At the HSE06 hybrid DFT level, MgYPt2 in Fm-3m, no. 225 shows a density of states within about 0.2 eV of the Fermi level of 0.408 states/eV per atom and a mean Fermi velocity of 8.971 10⁵ m/s.

At the DFT-LDA level, an As_{O} center (3-fold site) in Ca4Al6O13 in I-43m, no. 217 (1 out of 26) (remark: doubtful) shows a calculated widest gap near the Fermi level of 1.337 eV.

According to HSE06 hybrid DFT, a (001)-oriented surface of PtAu4Ag4 in I4/mmm, no. 139 (t_film = 6.2 Å) has a calculated band gap of 0.0 eV.

According to PET-OMat-S (machine-learned potential), a N_{C} center (site 2 of 4) in Hf5Ti2C7 in C2/m, no. 12 (1 out of 21) has a substitution energy of -2.4 eV.

According to rigid-ion Morse (force field), orthorhombic perovskite SrSnO3 in Pnma, no. 62 has a volume of 13 Å³ per atom. Experimentally, it has a volume of 13.13 Å³/atom (diffraction).

According to DFT-LDA, an As_{Sn} center in Ag2Sn in C2/m, no. 12 (1 out of 12) (remark: doubtful: it includes the strain energy of another functional's geometry) has a substitution energy of 0.2 eV.

At the r2SCAN meta-GGA level, an O_{i}⁰ center in LaCo2B2 in I4/mmm, no. 139 (supercell of 25 atoms) shows a density of states within about 0.4 eV of the Fermi level of 0.358 states/eV per atom.

At the PET-MAD-S 1.6 (machine-learned potential) level, a Va_{Mo}⁰ center in HfMoGa6 in P4/mmm, no. 123 (32 atoms per supercell, pure elements as reference) shows a formation energy of 0.2 eV.

At the HSE06 hybrid DFT level, wurtz-kesterite Cu2ZnSiS4 shows a calculated widest gap near the Fermi level of 3.050 eV and a calculated gap between filled and empty levels of 3.050 eV. Measurements on Cu2ZnSiS4 (α) find a band gap of 3.0 eV (approximate value).

At the r2SCAN meta-GGA level, D019 Co3Pt in P63/mmc shows a lattice constant a of 5.193 Å, a lattice constant c of 4.109 Å, a density of 12.87 g/cm³, a mean distance to the nearest neighbour of 2.481 Å and a shortest distance between two atoms of 2.443 Å.

According to DFT-LDA, a boron-on-zinc substitution (site 2 of 3) in Zn$_{3}$S$_{2}$Se in P2$_{1}$ (1 in every 12 substituted) (remark: doubtful: it includes the strain energy of another functional's geometry) has a substitution energy of 3.2 eV.

According to HSE06 hybrid DFT, SnBiSbTe4 in P2/m, no. 10 (remark: doubtful: it includes the strain energy of another functional's geometry) has a formation energy of -0.2 eV per atom.

According to DFT (PBEsol), MgCu6Si2 in P4/mmm, no. 123 has a density of states within about 0.4 eV of the Fermi level of 0.292 states/eV per atom.

According to HSE12s, Ca3Ag2 in P4/mbm, no. 127 has a calculated band gap of 0.0 eV.

According to DFT (PBEsol), MoMn2Ga in Fm-3m has a bulk modulus of 250 GPa.

At the DFT-LDA level, a Pb_{Mg} center in Mg2AuZn3 in R-3m, no. 166 (with 25% lead) shows a density of states within about 0.4 eV of the Fermi level of 0.300 states/eV per atom.